{"formula": "CdZn2S3", "sg": "P3m1", "xc": "GW (G0W0 from PBE)", "theoretical band gap [eV]": 2.51}
{"formula": "CuAu-ordered Ga2PAs", "sg": "P-4m2", "case": "+1.5% biaxial strain in the (001) plane", "expt.": "unstrained Ga2PAs (alloy, F-43m): band gap = 2.0 eV (300 K)", "xc": "DFT (PBE)", "theoretical band gap [eV]": 0.92}